crystal & symmetry & system & expt. & theory & result \\
\hline
Al6LiNbPd16Zn8 & Fm-3m, no. 225 & (110) slab, slab: large & - & DFT (r2SCAN) & ΔE_H* (r2SCAN) -0.44 eV; ΔE_N* (r2SCAN) -1.22 eV; r2SCAN-calculated ΔΔE_ads(H − N) 0.78 eV \\
CaLi2O4Ti & I-42m, no. 121 & - & - & r2SCAN+U & heat of formation -2.95 eV/atom \\
Cu3Ga2Ge5Ni8Zn & P1, no. 1 & - & - & DFT (r2SCAN) & cell volume per atom 13.1 Å³/atom \\
PdMoO4 & C2/c & - & - & r2SCAN+U & heat of formation -1.41 eV/atom \\
O27PtZn26 & I4/mmm, no. 139 & (100) slab & - & DFT (r2SCAN) & surface energy σ 1.00 J m-2 \\
N2ScTi & Fd-3m, no. 227 & - & - & DFT (r2SCAN) & shear modulus G 194 GPa; E 463 GPa \\
Al2Si4W3 & C2, no. 5 & (131) slab & - & DFT (r2SCAN) & surface energy σ 2.22 J m-2 \\
BaCuGa & P63/mmc & - & - & DFT (r2SCAN) & crystal density 5.61 g cm⁻³; decomposition energy ΔE_d (compound minus competing phases) 113 meV/atom; energy of cohesion 3.15 eV/atom; total DOS at the Fermi energy 0.79 per eV per atom \\
Bi2S3 & C2/m, no. 12 & - & Bi2S3 (Pnma): volume = 25.11 Å³/atom (diffraction) & r2SCAN+rVV10 & cell volume per atom 25.5 Å³/atom \\
CoInGa2(BO3)4 & R-3 & - & - & DFT (r2SCAN) & incompressibility 208 GPa \\
Co2SiTi & P6_3/mmc, no. 194 & - & - & DFT (r2SCAN) & incompressibility 184 GPa \\
B2Se3 & Cc, no. 9 & - & - & hybrid DFT (HSE06) & calculated E_g (direct) 2.31 eV; calculated E_g (with SOC) 1.93 eV \\
Al16HIr16 & I4/mmm, no. 139 & ISPIN = 1 & - & DFT (r2SCAN) & heat of formation -0.96 eV/atom \\
PdPtSb2Se2 & Pca2_1, no. 29 & (100) slab & - & r2SCAN+rVV10 & surface energy σ 0.62 J m-2 \\
O5Ta2 & I4/mmm, no. 139 & - & O5Ta2 (orthorhombic): density = 8.02 g/cm³ (theoretical density); O5Ta2 (phase not stated): cohesive energy = 7.16 eV per atom (atomization enthalpy at 298 K, from measured heats, thermochemical cycle) & DFT (r2SCAN) & crystal density 7.40 g cm⁻³; decomposition energy ΔE_d (compound minus competing phases) 38 meV/atom; energy of cohesion 7.35 eV/atom \\
C12GeSi11 & P3m1, no. 156 & - & - & r2SCAN+rVV10 & magnetization M 0.00 μB/atom \\